| formula | space group | system | experimental value | functional | result |
|---|---|---|---|---|---|
| K<sub>3</sub>W<sub>4</sub>O<sub>12</sub> | Im-3m, No. 229 | uniaxial strain ∥ [001]: -1% | - | PBEsol | density 7.443 g/cm³; mean distance to the nearest neighbour 2.060 Å; shortest distance from O to its first shell of neighbours 1.924 Å; longest distance from O to its first shell of neighbours 1.946 Å; mean transverse strain 0.136 % |
| Hf<sub>3</sub>TiO<sub>8</sub> | I-42m, No. 121 | - | - | PBE | density 8.907 g/cm³; mean distance to the nearest neighbour 1.981 Å; lattice constant a 5.034 Å; lattice constant c 10.47 Å; mean distance from the Ti site to its 4 nearest neighbours 1.863 Å |
| Pd4GeSi3 | Pm | - | - | PBEsol | density 8.136 g/cm³; mean distance to the nearest neighbour 2.440 Å; lattice constant a 5.589 Å; lattice constant b 3.480 Å; lattice constant c 6.113 Å; β of the conventional cell 90.04 ° |
| InAlO<sub>3</sub> | P6<sub>3</sub>/mmc, No. 194 | - | - | r²SCAN | density 5.801 g/cm³; mean distance to the nearest neighbour 1.936 Å; lattice constant a 3.251 Å; lattice constant c 11.87 Å; mean distance from the In site to its 6 nearest neighbours 2.170 Å |
| CsTlF<sub>3</sub> | Fm-3m, No. 225 | under biaxial strain of -0.8% in the (110) plane | - | PBE | density 5.718 g/cm³; mean distance to the nearest neighbour 2.486 Å; shortest distance from F to its first shell of neighbours 2.196 Å; longest distance from F to its first shell of neighbours 2.205 Å; strain normal to the (110) plane 0.886 % |
| HgZnF<sub>4</sub> | Cmmm, No. 65 | - | - | LDA | density 7.014 g/cm³; mean distance to the nearest neighbour 2.035 Å; lattice constant a 6.993 Å; lattice constant b 7.077 Å; lattice constant c 3.272 Å; mean distance from the Hg site to its 6 nearest neighbours 2.271 Å |
| MgCu<sub>2</sub>Te<sub>2</sub> | P-4m2, No. 115 | - | - | PBE | density 5.527 g/cm³; mean distance to the nearest neighbour 2.707 Å; lattice constant a 4.626 Å; lattice constant c 5.709 Å; mean distance from the Te site to its 6 nearest neighbours 2.742 Å |
| W<sub>2</sub>Sn<sub>2</sub>Se<sub>7</sub>Te | P3m1, No. 156 | - | - | rev-vdW-DF2 | density 7.519 g/cm³; mean distance to the nearest neighbour 2.673 Å; lattice constant a 3.561 Å; lattice constant c 25.85 Å; mean distance from the Sn site to its 6 nearest neighbours 2.723 Å |
| Pb2CGe | R3m | - | - | PBEsol | density 8.400 g/cm³; mean distance to the nearest neighbour 2.442 Å; lattice constant a 4.057 Å; lattice constant c 41.52 Å; mean distance from the Pb site to its first shell of neighbours 2.484 Å |
| EuSiN2 | P3m1 | - | - | PBE | density 6.149 g/cm³; mean distance to the nearest neighbour 1.893 Å; lattice constant a 3.244 Å; lattice constant c 6.166 Å; mean distance from the Si site to its 4 nearest neighbours 1.888 Å |
| gallium(II) sulfide | P6<sub>3</sub>/mmc, No. 194 | B4-type starting model | GaS (hexagonal, P63/mmc): density = 3.75 g/cm³ | PBE+D3(BJ) | density 3.970 g/cm³; mean distance to the nearest neighbour 2.534 Å; lattice constant a 4.388 Å; lattice constant c 5.105 Å; shortest distance from Ga to another atom 2.534 Å |
| IrPS | Pmn2<sub>1</sub>, No. 31 | - | IrPS (pyrite type): density = 9.4 g/cm³ (298 K, X-ray density) | LDA | density 9.350 g/cm³; mean distance to the nearest neighbour 2.231 Å; lattice constant a 3.587 Å; lattice constant b 4.510 Å; lattice constant c 5.605 Å; mean distance from the P site to its 4 nearest neighbours 2.283 Å |
| zinc blende magnesium sulphide | - | - | a = 5.62 Å (zincblende); MgS (cubic, Fm-3m): density = 2.68 g/cm³ (theoretical density) | PBE | density 2.025 g/cm³; mean distance to the nearest neighbour 2.467 Å; lattice constant a 5.697 Å; mean distance from the Mg site to its 4 nearest neighbours 2.467 Å |
| CrMo<sub>2</sub>N<sub>3</sub> | P-3m1, No. 164 | - | - | PBEsol | density 8.615 g/cm³; mean distance to the nearest neighbour 2.089 Å; lattice constant a 2.791 Å; lattice constant c 16.34 Å; mean distance from the Cr site to its 6 nearest neighbours 2.027 Å |
| ReVS4 | P-3m1 | - | - | PBE+D3(BJ) | density 6.148 g/cm³; mean distance to the nearest neighbour 2.365 Å; lattice constant a 3.139 Å; lattice constant c 23.12 Å; mean distance from the Re site to its 6 nearest neighbours 2.395 Å |
| GaZnInO<sub>4</sub> | R3m, No. 160 | - | GaZnInO4 (R-3m): density = 6.1 g/cm³ (single crystal, epitaxial film, X-ray reflectivity) | PBEsol | density 6.381 g/cm³; mean distance to the nearest neighbour 1.983 Å; lattice constant a 3.315 Å; lattice constant c 25.75 Å; mean distance from the Zn site to its 4 nearest neighbours 1.987 Å |
| ZrNbTi<sub>2</sub>O<sub>8</sub> | C222, No. 21 | - | - | PBE | density 4.384 g/cm³; mean distance to the nearest neighbour 1.995 Å; lattice constant a 5.551 Å; lattice constant b 10.03 Å; lattice constant c 5.548 Å; mean distance from the Nb site to its 6 nearest neighbours 2.002 Å |
| stannite Cu2ZnGeSe4 | I-42m | - | density = 5.5 g/cm³ (tetragonal stannite, observed), a = 5.611, c = 11.051 Å (295 K, X-ray powder diffraction) | PBEsol | density 5.620 g/cm³; mean distance to the nearest neighbour 2.389 Å; lattice constant a 5.562 Å; lattice constant c 11.10 Å; mean distance from the Se site to its 4 nearest neighbours 2.407 Å |
| zinc germanium nitride | P2<sub>1</sub>/c, No. 14 | - | - | PBE | density 5.553 g/cm³; mean distance to the nearest neighbour 1.916 Å; lattice constant a 5.555 Å; lattice constant b 6.457 Å; lattice constant c 5.538 Å; β of the conventional cell 91.22 ° |
| rutile palladium(II) fluoride | P4<sub>2</sub>/mnm, No. 136 | - | density = 5.76 g/cm³ (tetragonal, 298 K), a = 4.956, c = 3.389 Å (rutile, X-ray powder diffraction) | PBE | density 5.661 g/cm³; mean distance to the nearest neighbour 2.120 Å; lattice constant a 4.925 Å; lattice constant c 3.493 Å; mean distance from the Pd site to its 6 nearest neighbours 2.183 Å |
| zinc blende indium(III) arsenide | F-43m, No. 216 | under biaxial strain of -3% in the (001) plane | unstrained InAs (sphalerite, F-43m): density = 5.66 g/cm³ | PBEsol | density 5.736 g/cm³; mean distance to the nearest neighbour 2.615 Å; shortest distance from As to its first shell of neighbours 2.615 Å; longest distance from As to its first shell of neighbours 2.615 Å; strain normal to the (001) plane 3.300 % |
| AlBN2 | Cm | at 12 GPa | - | rev-vdW-DF2 | density 3.104 g/cm³; mean distance to the nearest neighbour 1.577 Å; shortest distance from B to its first shell of neighbours 1.428 Å; longest distance from B to its first shell of neighbours 1.565 Å; change in volume -13.23 % |
| cubic perovskite SrNbO3 | Pm-3m | -0.5% uniaxial strain along [110] | - | PBE | density 5.668 g/cm³; mean distance to the nearest neighbour 2.196 Å; shortest distance from Sr to its first shell of neighbours 2.859 Å; longest distance from Sr to its first shell of neighbours 2.880 Å; mean transverse strain 0.169 % |
| Na<sub>2</sub>SnBr<sub>3</sub>I<sub>3</sub> | Fmm2, No. 42 | - | - | PBE | density 3.138 g/cm³; mean distance to the nearest neighbour 2.801 Å; lattice constant a 10.85 Å; lattice constant b 12.02 Å; lattice constant c 12.74 Å; mean distance from the Na site to its 12 nearest neighbours 4.132 Å |